wurtzite ZnO (P63mc), +0.8% biaxial strain in the (0001) plane
functional: PET-MAD-S 1.6 (machine-learned potential)
strain energy: 1.044 meV atom⁻¹
mean in-plane stress (negative in compression): 1.762 GPa

cubic ZrN, -2% biaxial strain in the (001) plane
functional: CHGNet 0.3.0 (machine-learned potential)
volume per atom: 12.1 Å³/atom
lab value: unstrained ZrN (Fm-3m): volume 11.99 Å³/atom (diffraction)

Cd3SnSe4 (P4/mmm, No. 123)
functional: DFT-PBEsol
c33: 129.9 GPa
c44: 23.94 GPa
Poisson's ratio (Voigt–Reuss–Hill average): 0.310
longitudinal sound speed in the polycrystalline material: 3.911 km s⁻¹
transverse acoustic velocity vT in polycrystalline form: 2.052 km s⁻¹
θD from elastic constants: 239.3 K

InAlN2 (R3m, No. 160), -3% biaxial strain in the (0001) plane
functional: revPBE+D3(BJ)
computed direct band gap: 0.887 eV
lab value: Al0.5In0.5N (alloy, wurtzite, P63mc): optical gap 2.56 eV (film, sputtered on sapphire, degenerate n-type 10^20-10^21 cm-3, Burstein-Moss shifted)

Pt
functional: DFT-r2SCAN
EPC constant λ: 0.693
conduction-electron mean free path at room temperature: 5.085 nm
lab value: electron–phonon coupling constant 0.6 (empirical, from tunnelling, Tc and specific heat)

Ti2TaNbC4 (P4/mmm)
functional: optB88-vdW
volume per atom: 10.7 Å³/atom

B2 CoGa (Pm-3m, No. 221)
functional: DFT-PBEsol
ρ_calc: 9.354 g/cm³
mean nearest-neighbour distance: 2.457 angstrom
a: 2.837 angstrom
average Ga-site bond length (8 nearest neighbors): 2.457 angstrom
lab value: a = 2.87 Å (CsCl (B2) type)

WMoBSi (P3m1, No. 156), on the lattice of WMoCSi
functional: DFT-PBEsol
mean nearest-neighbour distance: 2.286 angstrom
average B-site bond length (6 nearest neighbors): 2.218 angstrom

GaAlSb2 (P-4m2, No. 115), +0.75% biaxial strain in the (001) plane
functional: DFT (LDA)
strain energy: 0.887 meV atom⁻¹
mean in-plane stress (negative in compression): 0.666 GPa

AlB2-type YB2, -1.5% biaxial strain in the (10-10) plane
functional: DFT-PBEsol
remark: without LO-TO splitting
ω_max(Γ): 674 1/cm

CoAl3 (P4/mmm, No. 123)
functional: DFT (LDA)
c13: 67.24 GPa
c33: 161.2 GPa
c44: 4.08 GPa
Poisson's ratio (Voigt–Reuss–Hill average): 0.390

VNbC (P3m1, No. 156), on the lattice of TaNbC
functional: LDA+SOC
remark: doubtful
⟨vF⟩: 1.998 10⁵ m/s

GaAl2P2As (I-4m2, No. 119)
functional: DFT-PBE
heat of formation: -0.50 eV per atom

NbMoN2 (Imm2, No. 44)
functional: DFT-r2SCAN
electronic DOS in a window of about ±0.2 eV centered on the Fermi energy: 0.359 states/eV per atom
⟨vF⟩: 4.894 10⁵ m/s
isotropic shear modulus μ (Hill approximation): 211.9 GPa
VRH Young's modulus: 528.8 GPa
polarization-averaged intraband plasma energy: 4.838 eV
direction-averaged resistivity scaling figure of merit (ρ0λ): 10.99 10⁻¹⁶ Ω m²

GeSi3 (P-4m2)
functional: GFN1-xTB (tight binding)
volume per atom: 22.6 Å³/atom

PtAu (P4/mmm, No. 123)
functional: EAM (force field)
volume per atom: 17.0 Å³/atom